Computed values

Task: estimate the DFT-r2SCAN result for triclinic Br6 I1 K1 (P1̄, no. 2).
Answer: V/N 37.8 Å³ per atom

Q: What does PET-OMat-S (machine-learned potential) give for Ga3AlN2As2 (Pm) (-2% biaxial strain in the (001) plane)?
A: The V/N is 16.3 Å³ per atom.

Task: estimate the DFT-r2SCAN result for monoclinic Pt₂Sn₃ intermetallic (P2₁/m, no. 11) (ε_biax = +1.5% in the (010) plane).
Answer: V/N 23.0 Å³ per atom
When unstrained Pt2Sn3 (P63/mmc) is measured, the volume is 21.08 Å³/atom (diffraction).

Q: What does PET-OMat-S (machine-learned potential) give for tetragonal B2 Sr1 Te4 (I422, no. 97)?
A: The V/N is 29.2 Å³ per atom.

Q: What does PET-MAD-S 1.6+D3(BJ) (machine-learned potential) give for Ga3Al5As8 (Cm) (+0.75% uniaxial strain along [001])?
A: The V/N is 22.6 Å³ per atom.

Task: estimate the DFT-r2SCAN result for tetragonal Zr₅Ti₃Co₂Ag₆ intermetallic (I4mm, no. 107) (at p = 10 GPa) (remark: doubtful).
Answer: V/N 16.7 Å³ per atom

Task: estimate the DFT-r2SCAN result for cubic La₃Cu₄Al₄ intermetallic (I4̄3m, no. 217).
Answer: V/N 20.4 Å³ per atom

Q: What does PET-OMat-S (machine-learned potential) give for trigonal V₂Co intermetallic (P3̄m1, no. 164)?
A: The V/N is 12.4 Å³ per atom.

Q: What does DFT-r2SCAN give for monoclinic hafnium vanadium cobalt boride (HfVCo₂B₆) (C2/m, no. 12)?
A: The V/N is 8.4 Å³ per atom.

Q: What does MACE-MPA-0 (machine-learned potential) give for monoclinic Ag₇Cu₃ intermetallic (C2/m, no. 12) (at p = 4 GPa)?
A: The V/N is 15.7 Å³ per atom.

Q: What does MACE-MPA-0 (machine-learned potential) give for TiPt2Al4 (R-3m)?
A: The V/N is 15.9 Å³ per atom.

Q: What does DFT (LDA) give for Ca2In (Cmcm) (at 1.5 GPa)?
A: The V/N is 28.3 Å³ per atom.
In the lab, Ca2In (Pnma) at ambient pressure shows a volume of 32.53 Å³/atom (diffraction).

Q: What does DFT-r2SCAN give for orthorhombic zirconium niobium titanium germanide (Zr₃NbTi₂Ge₄) (Amm2, no. 38) (ε_biax = +1.6% in the (100) plane)?
A: The V/N is 18.2 Å³ per atom.

Q: What does HSE06+D3(BJ) give for C16H6F4N2O2 (P21/c)?
A: The V/N is 10.5 Å³ per atom.
Measurements on it find a volume of 10.29 Å³/atom (100 K, diffraction).

Task: estimate the MACE-MPA-0 (machine-learned potential) result for Zn2V3MnO8 (R-3m) (-1.5% biaxial strain in the (0001) plane).
Answer: V/N 11.1 Å³ per atom

Task: estimate the r2SCAN+D3(BJ) result for C7H4I2O (P21).
Answer: V/N 14.9 Å³ per atom

Task: estimate the DFT-PBEsol result for rhombohedral cadmium tin selenide (CdSn₃Se₄) (R3̄m, no. 166).
Answer: V/N 25.4 Å³ per atom

Q: What does DFT-PBEsol give for rock-salt InAs (Fm-3m)?
A: The V/N is 22.5 Å³ per atom.
In the lab, InAs (F-43m) shows a volume of 27.79 Å³/atom (diffraction).

Task: estimate the DFT-r2SCAN result for monoclinic plutonium germanide (PuGe₂) (C2/c, no. 15) (+2.25% [001] uniaxial strain).
Answer: V/N 22.0 Å³ per atom
Experiment gives unstrained PuGe2 (I41/amd) a volume of 19.36 Å³/atom (diffraction).

Task: estimate the WC result for tetragonal VCu intermetallic (P4/mmm, no. 123).
Answer: V/N 12.1 Å³ per atom

Task: estimate the DFT-PBEsol result for rutile copper(II) fluoride (P4₂/mnm, no. 136) (remark: not the ground state).
Answer: V/N 11.2 Å³ per atom
In experiments on CuF2 (P21/c), the volume is 11.57 Å³/atom (diffraction).

Task: estimate the rVV10 result for tetragonal carbon tetrabromide (I4̄2m, no. 121).
Answer: V/N 28.7 Å³ per atom
When CBr4 (C2/c) is measured, the volume is 31.88 Å³/atom (diffraction).

Q: What does DFT-PBEsol give for orthorhombic C4 Hf1 Si3 (Amm2, no. 38)?
A: The V/N is 11.7 Å³ per atom.

Task: estimate the DFT-PBEsol result for Fe2Co2Pt5Au3 (Cm).
Answer: V/N 14.4 Å³ per atom

Task: estimate the PET-OMAD-S (machine-learned potential) result for tetragonal As1 B4 Mo10 P1 (I422, no. 97) (+1% [100] uniaxial strain).
Answer: V/N 12.4 Å³ per atom

Q: What does HSE06+D3 give for cyclohexasulfur (sulfur) (ε_biax = +2.25% in the (0001) plane)?
A: The V/N is 26.9 Å³ per atom.
Experimentally, unstrained S (R-3) has a volume of 24.10 Å³/atom (diffraction).

Q: What does rVV10 give for monoclinic C₆H₆S₆ (P2₁/c, no. 14) (at p = 6 GPa)?
A: The V/N is 11.0 Å³ per atom.
When C6H6S6 (P21/c) at ambient pressure is measured, the volume is 14.51 Å³/atom (293 K, diffraction).

Task: estimate the rev-vdW-DF2 result for orthorhombic Ta₃W₂Mo₃ intermetallic (Pmmm, no. 47) (ε_biax = +2% in the (001) plane).
Answer: V/N 16.8 Å³ per atom

Task: estimate the DFT-HSE06 result for orthorhombic zinc metatitanate (Pnma, no. 62).
Answer: V/N 9.9 Å³ per atom

Task: estimate the DFT-PBEsol result for rhombohedral indium gallium phosphide (In₂Ga₅P₇) (R3m, no. 160) (+1.5% [0001] uniaxial strain).
Answer: V/N 21.8 Å³ per atom

Q: What does SevenNet-l3i5 (machine-learned potential) give for orthorhombic tungsten molybdenum oxide (W₃MoO₁₂) (Pmm2, no. 25)?
A: The V/N is 14.5 Å³ per atom.

Q: What does GFN1-xTB (tight binding) give for orthorhombic Al4 As4 P1 Sb1 (Imm2, no. 44) (at p = 4 GPa)?
A: The V/N is 21.8 Å³ per atom.